Computed values

HSE predicts that RbK4CuAs2 (space group R-3m) (on the lattice of RbK4CuSb2) has a polycrystalline longitudinal elastic wave velocity vl of 2.021 km s⁻¹, a polycrystalline transverse sound velocity of 1.184 km s⁻¹ and a θD from elastic constants of 117.4 K.
SCAN+rVV10 gives Cs₂PbTe₂ (space group Ibam, orthorhombic) (remark: doubtful: it includes the strain energy of another functional's geometry) an E_f of -0.90 eV per atom.
GGA-PBEsol gives A15 Ti3Ir (space group Pm-3n) (+1.5% uniaxial strain along [110]) (remark: doubtful: the cells may differ in a second way, such as a distortion that only some of them made, so their differences needn't come from the stated change) a near-Fermi-level density of states (DOS, window half-width ≈ 0.2 eV) of 1.262 states/eV per atom.
rev-vdW-DF2 predicts that γ-CuTi-type TiAg (remark: doubtful) has a mean Fermi speed of 3.421 10⁵ m/s.
r²SCAN predicts that Ga₂Al₄P₅As (space group Cm, monoclinic) ((001) biaxial strain, ε = +1%) has a volume per atom of 21.0 A^3/atom.
GAM predicts that CdHg₃Te₄ (space group Pmn2₁, orthorhombic) ((001) biaxial strain, ε = -2.25%) has a volume per atom of 38.1 A^3/atom.
rev-vdW-DF2 predicts that WSTe (space group P6₃mc, hexagonal) has a theoretical E_gap of 0.59 eV.
vdW-DF-cx gives BiAlCl₆ (space group R-3, rhombohedral) an elastic modulus C33 of 63.22 GPa, an elastic modulus C44 of 28.77 GPa, a Poisson's ratio νH in the Hill approximation of 0.263, a polycrystalline longitudinal elastic wave velocity vl of 4.087 km s⁻¹, a polycrystalline transverse sound velocity of 2.318 km s⁻¹ and a θD from elastic constants of 266.3 K.
MACE-MPA-0 (machine-learned potential) gives Zr3PtNiMnAl3 (space group P-6) a Hill-averaged shear modulus GH of 49.84 GPa, a Young's modulus (Voigt–Reuss–Hill average) of 132.7 GPa, an elastic modulus C11 of 190.6 GPa, an elastic modulus C12 of 82.75 GPa, an elastic modulus C13 of 119.7 GPa and an elastic modulus C33 of 153.2 GPa.
mBJ predicts that BaSrZr₂O₆ (space group Amm2, orthorhombic) ((100) biaxial strain, ε = +2%) has a theoretical smallest direct gap of 4.699 eV.
PET-OMat-S (machine-learned potential) gives V₂PdCu (space group P4/mmm, tetragonal) an E_f of -0.05 eV per atom.
HSE gives Ta₃W₆Mo₂ (space group C2/m, monoclinic) an E_f of -0.09 eV per atom.
MS-PBEl gives MnZn (space group P4/mmm, tetragonal) a volume per atom of 13.5 A^3/atom. Experiment gives MnZn (Pm-3m) a volume of 14.47 Å³/atom (diffraction).
MACE-MPA-0 (machine-learned potential) gives α-niobium(IV) oxide a frequency of the lowest Γ-point optical mode (negative values denote imaginary frequencies) of 68.07 1/cm.
GGA-PBEsol gives In₂Ga₅P₅Sb₂ (space group R3m, rhombohedral) a theoretical E_gap of 0.00 eV.
GLLB-SC gives Zn₂SSe (space group R3m, rhombohedral) (P = 4.5 GPa) a theoretical E_gap of 2.90 eV.
GGA-PBEsol gives RbGeTe₂ (space group I4/mcm, tetragonal) (in the RbSnTe₂ lattice) a near-Fermi-level density of states (DOS, window half-width ≈ 0.2 eV) of 0.374 states/eV per atom.
MS-B86bl predicts that Co3CuAl4 (space group P3m1) has a near-Fermi-level density of states (DOS, window half-width ≈ 0.2 eV) of 0.466 states/eV per atom, a spin polarization around the Fermi energy of -21.45 % and a largest on-site spin moment of 1.695 Bohr magnetons.
GGA-PBEsol gives dihafnium nitride (Hf₂N) (space group I4₁/amd, tetragonal) a near-Fermi-level density of states (DOS, window half-width ≈ 0.2 eV) of 0.411 states/eV per atom.
GW (G₀W₀@r2SCAN) gives perfluoromethane phase II ((001) biaxial strain, ε = +1%) a theoretical E_gap of 14.61 eV.
PET-OMat-S (machine-learned potential) predicts that YbPd₂ (space group Fd-3m, cubic) (remark: without LO-TO splitting) has a top zone-centre optical mode of 268 1/cm.
DFT-LDA predicts that Ca₂ScCu₄Ge₃ (space group P-4m2, tetragonal) (remark: doubtful: it includes the strain energy of another functional's geometry) has an E_f of -0.42 eV per atom.
TASK predicts that Mn₂IrN (space group P-6m2, hexagonal) (remark: doubtful: a missing or small moment may come from starting with too little spin, or none) has a near-Fermi-level density of states (DOS, window half-width ≈ 0.2 eV) of 0.996 states/eV per atom and a mean Fermi speed of 3.171 10⁵ m/s.
GGA-PBEsol gives CdSiCl₆ (space group R-3, rhombohedral) a frequency of the lowest Γ-point optical mode (negative values denote imaginary frequencies) of 68.83 1/cm.